crystal & symmetry & system & method & cell volume per atom [Å³ per atom] & expt. \\
\hline
intermetallic Pr$_{11}$Cr$_{4}$In$_{9}$ & Cmmm, #65 & - & DFT-PBE & 27.7 & - \\
In$_{3}$GaSe$_{2}$S$_{2}$ & P3m1, #156 & - & PBE+D3(BJ) & 26.5 & - \\
baddeleyite-type hafnia & - & under biaxial strain of -0.75% in the (001) plane & DFT-PBEsol & 11.2 & unstrained HfO2 (P21/c): volume = 11.53 Å³/atom (diffraction) \\
Ti$_{3}$Hf$_{2}$C$_{2}$N$_{3}$ & I4/mmm, #139 & under biaxial strain of +2.4% in the (001) plane & PET-OMat-S (machine-learned potential) & 11.3 & - \\
titanium dioxide & P3$_{1}$21, #152 & +1% strain applied along the [11$\bar{2}$0] axis & DFT-PBE & 20.1 & unstrained TiO2 (P42/mnm): volume = 10.41 Å³/atom (diffraction) \\
β-tridymite silica & P6$_{3}$/mmc, #194 & - & Vashishta (force field) & 17.1 & volume = 15.23 Å³/atom (diffraction) \\
Au$_{4}$OS & P$\bar{4}$3m, #215 & - & MACE-MPA-0 (machine-learned potential) & 20.9 & - \\
InGaNSb & Pmc2$_{1}$, #26 & +1% strain applied along the [001] axis & DFT-PBEsol & 21.1 & - \\
Sc5AlN6 & P31m & - & DFT-PBE & 13.0 & - \\
Cd4Se3Te & P3m1 & +1.5% uniaxial strain along [0001] & bond-order (force field) & 29.2 & - \\
InAl$_{3}$AsBi$_{3}$ & Cm, #8 & - & DFT-PBEsol & 30.7 & - \\
Sr$_{3}$HfZr$_{2}$O$_{9}$ (strontium hafnium zirconium oxide) & P4/mmm, #123 & - & SevenNet-l3i5 (machine-learned potential) & 14.6 & - \\
Bi$_{2}$SbS$_{3}$ & P$\bar{3}$m1, #164 & P = 1 GPa & PET-OMat-S (machine-learned potential) & 24.2 & - \\
W$_{2}$MoGe$_{3}$Si$_{3}$ & Cm, #8 & under biaxial strain of -1.5% in the (001) plane & DFT-PBE & 14.2 & - \\
15R-zinc sulphide & - & - & PBE+D3 & 19.9 & volume = 19.85 Å³/atom (15-layer polytype, diffraction) \\
LiMo$_{3}$S$_{6}$ (lithium molybdenum sulfide) & P$\bar{3}$m1, #164 & - & vdW-DF-C09 & 16.1 & - \\